Within PBE, CdZnSSe in Pmm2 is found to have a calculated smallest direct gap of 1.019 eV. In the lab, Cd0.5Zn0.5S0.5Se0.5 (wurtzite, P63mc) shows a band gap of 2.45 eV (film, 300 K, optical transmission). Ru4Ge3Si in R3 was studied in optB88-vdW (remark: doubtful: the gap is so narrow that the bands may be crossed or inverted), where its calculated smallest direct gap equals 0.242 eV. half-Heusler TiNiGe in F-43m was studied in PBEsol, where its calculated smallest direct gap equals 1.355 eV. Within r²SCAN, Sr2HfZrO6 in P4/mmm (at 6 GPa) is found to have a calculated smallest direct gap of 4.248 eV. WMo3S8 in Pmm2 was studied in GFN1-xTB (tight binding) (remark: doubtful: it relaxed to a cell whose proportions differ from the given one's by over 8%), where its calculated smallest direct gap equals 1.248 eV. Within LDA, BiSbSe2Te in R3m is found to have a calculated smallest direct gap of 0.274 eV. Measurements on BiSbSe2Te (tetradymite solid solution, R-3m) find a band gap of 0.3 eV (77 K, scanning tunneling spectroscopy). Within BLYP, Mg4SSe2Te in Cm is found to have a calculated smallest direct gap of 1.964 eV. Within WC, Mg2CdZnO4 in P3m1 (+1% (11-20) biaxial strain) is found to have a calculated smallest direct gap of 0.840 eV. CaSnO2 in R3m was studied in PBE, where its calculated smallest direct gap equals 2.356 eV. zirconium(IV) silicate (ZrSiO4) in F-43m (in the GeSiO4 lattice) was studied in PBE0@PBE, where its calculated smallest direct gap equals 7.418 eV. α-sodium aluminum dioxide (in the CuAlO2 lattice) was studied in PBE (remark: doubtful), where its calculated smallest direct gap equals 2.554 eV. Tl3Ga3Se5Te in Cm was studied in HSEsol, where its calculated smallest direct gap equals 0.486 eV. Within optB88-vdW, YTaBr7Cl in P1 (+2.4% equibiaxial strain in (100), other strain components zero) is found to have a calculated smallest direct gap of 1.499 eV. A sheet of MgSn2O3 was studied in HSE06@PBE, where its calculated smallest direct gap equals 3.160 eV. YAlN2 in R-3m was studied in HSE06, where its calculated smallest direct gap equals 2.115 eV. diantimony trisulfide (Sb2S3) in Pnma (-0.75% uniaxial strain parallel to [010]) was studied in optB86b-vdW, where its calculated smallest direct gap equals 1.179 eV. Experimentally, unstrained Sb2S3 (Pnma) has a smallest direct gap of 1.72 eV (single crystal, optical absorption). Within HSEsol, Sr2TiSnO6 in Fm-3m is found to have a calculated smallest direct gap of 4.796 eV. Within GW (G₀W₀@PBE), HfZrS4 in P-3m1 (+1.5% biaxial strain in the (0001) plane) is found to have a calculated smallest direct gap of 2.323 eV. Within PBEsol+D3(BJ), BiSbTe3 in R3m (remark: doubtful: the gap is so narrow that the bands may be crossed or inverted) is found to have a calculated smallest direct gap of 0.060 eV. Within PBE+D3, a sheet of Bi3SbS3Te3 is found to have a calculated smallest direct gap of 1.117 eV. Li4GeCO6 in C2 (at 12 GPa) was studied in HSE06@PBE, where its calculated smallest direct gap equals 6.828 eV. NaNCO in R3m was studied in LDA, where its calculated smallest direct gap equals 4.491 eV. Within HSE06@PBE, Mg2TlInH6 in P4/mmm (+2.4% (100) biaxial strain) is found to have a calculated smallest direct gap of 2.386 eV. Within r²SCANh, GeSi3 in P-3m1 is found to have a calculated smallest direct gap of 1.385 eV.